formula; symmetry; system; functional; remark; result; experiment
AuIn2; Fm-3m; uniaxially strained by -1.6% along [111]; MS1; -; theoretical bandgap 0.00 eV; unstrained AuIn2 (Fm-3m): band gap = 0 eV (a metal, no gap)
cubic BaMoO3; -; uniaxially strained by -1% along [111]; LAK; -; V/N 13.6 A^3/atom; -
Ni3Al; Fm-3m; -; HSE06; -; "near-Fermi-level density of states (DOS, window half-width ≈ 0.2 eV) 0.361 states/eV per atom; mean Fermi velocity ⟨v_F⟩ 5.397 10⁵ m/s"; -
AlTa4; I4/m; -; EAM (force field); doubtful: it relaxed to a cell whose proportions differ from the given one's by over 8%; V/N 18.2 A^3/atom; -
ZrTa2Hf3; P4/mmm; -; rev-vdW-DF2; -; theoretical bandgap 0.00 eV; -
InMgRh2; Fm-3m; -; HSE12; -; "near-Fermi-level density of states (DOS, window half-width ≈ 0.2 eV) 0.226 states/eV per atom; mean Fermi velocity ⟨v_F⟩ 10.69 10⁵ m/s"; -
Pt2S2Te4Zr; P3m1; 0.5 GPa; optB88-vdW; -; theoretical bandgap 0.00 eV; -
CNTa2V2; P3m1; -; r²SCAN; -; electrical resistivity at 300 K 24.1 μΩ·cm; -
MnTe (manganese monotelluride); P63mc; in the CdTe lattice; HSE06; without LO-TO splitting; ω_max(Γ) 166 1/cm; MnTe (F-43m): highest zone-centre phonon = 190 cm⁻¹ (film, 17 K, Raman scattering)
monoclinic barium bismuth oxide; C2/m; -; HSE06; -; theoretical bandgap 0.92 eV; -
InGa2N2As; P3m1; +3.6% biaxial strain in the (10-10) plane, other dimensions held; HSE06; -; "near-Fermi-level density of states (DOS, window half-width ≈ 0.2 eV) 0.070 states/eV per atom; strain energy 32.56 meV atom⁻¹; half-trace of the in-plane stress tensor (compression negative) 8.336 GPa"; -
Ge2Si3Sn5; Imm2; (100) biaxial strain, ε = -2.4%; GGA-PBEsol; without LO-TO splitting; ω_max(Γ) 417 1/cm; -
Ca2NiPd; Fm-3m; in the Ca2PtPd lattice; r²SCAN; without LO-TO splitting; ω_max(Γ) 216 1/cm; -
CsRbCaH4; I4mm; +3% shear strain between [100] and [001]; r²SCAN; -; theoretical bandgap 3.51 eV; -
Si3Sn; P3m1; in the GeSi3 lattice; HSE06; -; near-Fermi-level density of states (DOS, window half-width ≈ 0.4 eV) 0.067 states/eV per atom; -
Pd3PtW2; Pmm2; -; PET-MAD-S 1.6 (machine-learned potential); -; V/N 15.0 A^3/atom; -
Br2Sr2Te; R-3m; uniaxially strained by +0.75% along [0001]; MACE-MPA-0+D3(BJ) (machine-learned potential); without LO-TO splitting; ω_max(Γ) 152 1/cm; -
Mn2S4Sn; Cmmm; -; HSE06; -; lowest optical-branch frequency at the BZ center (negative for an imaginary mode) 73.54 1/cm; -
Y2Sc2SeS3; Pm; -; GGA-PBEsol; -; "polycrystalline longitudinal elastic wave velocity v_l 6.116 km/s; polycrystalline shear wave velocity 3.520 km/s; elastic Debye temperature θ_D 431.7 K"; -
SnS2 (stannic sulfide); Fd-3m; -; r²SCAN; -; V/N 23.7 A^3/atom; -
RbCN; Pmmn; -; GGA-PBEsol; -; V/N 25.6 A^3/atom; -
ClLiORb2; P4/mmm; -; PET-MAD-S 1.6 (machine-learned potential); -; "lowest optical-branch frequency at the BZ center (negative for an imaginary mode) 44.65 1/cm; direction-averaged lattice contribution to the thermal conductivity at room temperature 4.617 W/m·K; lattice contribution to the thermal conductivity normal to the c axis at room temperature 1.690 W/m·K; c-axis component of the lattice thermal conductivity tensor at room temperature 10.47 W/m·K; isotopically pure lattice thermal conductivity κ_pure at room temperature, averaged over x, y and z 4.854 W/m·K"; -
Co2PbSc; Fm-3m; -; PET-OMat-S (machine-learned potential); without LO-TO splitting; ω_max(Γ) 237 1/cm; -
AuCs5O2S; P4/mmm; -; HSE06; -; V/N 37.0 A^3/atom; -
Ta4CN3; Pm; -; r²SCAN; -; "D_calc 13.64 g cm⁻³; ⟨d_NN⟩ 2.058 angstrom; unit cell dimension a 5.302 angstrom; cell parameter along the b axis 3.066 angstrom; c-axis lattice parameter 6.091 angstrom; β (conventional cell) 106.9 deg"; -
Sc2Se3 (scandium sesquiselenide); P-3m1; in the Sc2S3 lattice; r²SCANh; -; theoretical minimum direct band gap 2.530 eV; unstrained Sc2Se3 (Fddd): band gap = 2.13 eV
InScSe2; P63/mmc; +2% biaxial (0001) strain at constant perpendicular cell length; HSE06; -; theoretical bandgap 0.64 eV; -
FePtCoNi5; P4/mmm; -; GGA-PBEsol; -; "elastic stiffness c13 186.1 GPa; elastic stiffness c33 317.6 GPa; elastic stiffness c44 146.6 GPa; largest on-site spin moment 2.848 μB; Voigt-Reuss-Hill Poisson ratio ν_VRH 0.298; polycrystalline longitudinal elastic wave velocity v_l 5.772 km/s"; -
C4Hf3Nb; Pmmm; -; PET-OMAD-S (machine-learned potential); -; "G_Hill 164.1 GPa; Hill Young's modulus E_H 402.7 GPa; Voigt-Reuss-Hill Poisson ratio ν_VRH 0.227; polycrystalline longitudinal elastic wave velocity v_l 6.273 km/s; polycrystalline shear wave velocity 3.727 km/s; elastic Debye temperature θ_D 538.3 K"; -
Ga6N5P; P31m; -; PET-MAD-S 1.6+D3(BJ) (machine-learned potential); -; "G_Hill 92.50 GPa; Hill Young's modulus E_H 234.3 GPa; elastic stiffness c11 302.5 GPa; elastic stiffness c12 110.9 GPa; elastic stiffness c13 86.47 GPa; elastic stiffness c33 331.4 GPa"; -
Cd4SSe2Te; Pm; -; Stillinger-Weber (force field); -; lowest optical-branch frequency at the BZ center (negative for an imaginary mode) 67.51 1/cm; -
Ga2Al2N3P; P3m1; at 5 GPa; r²SCAN; -; near-Fermi-level density of states (DOS, window half-width ≈ 0.2 eV) 0.048 states/eV per atom; -